SrIrSnH2 (P63/mmc) / Meep, on r2SCAN / wire-grid extinction ratio at 248 nm: 22.7 dB / wire-grid transmittance at 248 nm: 44 %
monoclinic Y₂O₄ (C2/m, No. 12) / PBE0 / calculated band gap: 6.42 eV
Fe3CrV4O16 (C2) / PBEsol+DMFT at 600 K with no U on the anions / photon energy at which an insulator's absorption reaches 5 per μm by DMFT: 2.3 eV / absorption coefficient at 633 nm by DMFT: 2.9 per μm / reflectance at 633 nm by DMFT: 20 % / gap of the paramagnet in DMFT's optics: 1.5 eV / solar absorptance of an insulator's 200 nm film by DMFT: 35 %
wurtzite lithium chloride / G0W0 from r2SCAN / electrons' onset of fast impact ionisation by G0W0: 13.07 eV / calculated band gap by G0W0, as the ionisation rates use it: 9.37 eV / holes' onset of fast impact ionisation by G0W0: 13.0 eV / lifetime of electrons 15 eV above the conduction bottom by G0W0: 2.45 fs; vs experimental value: LiCl (phase not stated): band gap = 9.4 eV (minimum gap)
tetragonal Ni₆MnAs (P4/mmm, No. 123) / r2SCAN / bulk modulus: 191 GPa
NdCu3Fe4O12 (Im-3) / PBEsol+U, on the structure from r2SCAN+U, of the electrons alone, at long wavelengths / birefringence: 0.000 / refractive index: 3.842
tetragonal Rh₃Ti₄ (I4/mmm, No. 139) / r2SCAN-L / volume: 15.1 Å³/atom
cubic Zn₂PtMn (Fm3̄m, No. 225) / r2SCAN / energy of formation: -0.46 eV/atom
YCuS2 (Pnma) / r2SCAN / shear modulus: 32 GPa / Young's modulus: 84 GPa
zinc-blende beryllium selenide (F4̄3m, No. 216), temperature: 600 / r2SCAN+rVV10 / lattice thermal conductivity along c at 600 K by the Boltzmann equation in r2SCAN: 53.83 W/(m K)
delafossite AgScO2 (R-3m) / HSE06 / energy of formation: -2.39 eV/atom
monoclinic Sc₂CaTe₄ (P2/m, No. 10) / r2SCAN+rVV10 / density: 4.88 g/cm³ / energy above competing phases: 19 meV/atom / cohesive energy: 4.51 eV/atom
monoclinic AlGa₂AsSe₃ (Cm, No. 8) / Slack's formula on r2SCAN's elastic constants / lattice thermal conductivity at 300 K by Slack's formula: 5.8 W/(m K)
Ba3Ru2O9 (R-3m) / r2SCAN / net moment: 0.00 μB/atom
orthorhombic NiDy₂BaO₅ (Immm, No. 71) / r2SCAN+U / bulk modulus: 148 GPa
stannite GaZn₂CuSe₄ / r2SCAN / lattice thermal conductivity in its best direction at 300 K by the Boltzmann equation in r2SCAN: 9.94 W/(m K)
monoclinic InSe₂ (P2₁/c, No. 14) / r2SCAN+rVV10 / net moment: 0.00 μB/atom
delafossite copper gallium oxide / r2SCAN+rVV10 / volume: 10.8 Å³/atom; vs experimental value: volume = 11.32 Å³/atom (diffraction)
TaMo3Ga2C2 (P3m1) / r2SCAN, quasi-harmonic to first order / mean linear thermal expansion at 300 K by r2SCAN: 7.7 10⁻⁶/K / mean linear thermal expansion from 300 to 1000 K by r2SCAN: 8.52 10⁻⁶/K / mean Grüneisen parameter at 300 K by r2SCAN: 1.74 / thermal pressure coefficient at 300 K by r2SCAN: 4.56 MPa/K
cubic ScY₃O₆ (Ia3̄, No. 206) / r2SCAN / net moment: 0.00 μB/atom
VP2O7 (P21) / r2SCAN+U (remark: the magnetic order is undecided) / largest atomic moment: 0.82 μB / magnetisation: 0.09 T / lead of parallel spins over the best other order: 0.0 meV per magnetic atom
monoclinic strontium dialuminate (C2/c, No. 15) / r2SCAN / shear modulus: 53 GPa / Young's modulus: 137 GPa
monoclinic SnCdCu₂Te₃S (Cm, No. 8), temperature: 300, mass of: S, mass: 127.6 / Boltzmann equation in r2SCAN+rVV10, with S's mass set to 127.6 / share of the lattice thermal conductivity that is tunnelling between modes at 300 K by the Boltzmann equation in r2SCAN, with one element's mass changed: 2.16 % / share of the heat-carrying phonons' scattering that is by four-phonon collisions at 300 K by the Boltzmann equation in r2SCAN, with one element's mass changed: 16.1 % / free path beyond which half of the heat is carried at 300 K by the Boltzmann equation in r2SCAN, with one element's mass changed: 89.8 nm / lattice thermal conductivity along a at 300 K by the Boltzmann equation in r2SCAN, with one element's mass changed: 4.43 W/(m K) / lattice thermal conductivity along b at 300 K by the Boltzmann equation in r2SCAN, with one element's mass changed: 4.17 W/(m K) / lattice thermal conductivity along c at 300 K by the Boltzmann equation in r2SCAN, with one element's mass changed: 3.77 W/(m K)
orthorhombic magnesium silicon nitride, wavelength: 248, thickness: 2000, diameter: 80, bias: 5, gap: HSE06, bands: semilocal, hole mobility: 5 / a device simulation on DFT inputs (remark: with an input set by hand) / mobility of holes in the photodiode: 5.0 cm²/(V s)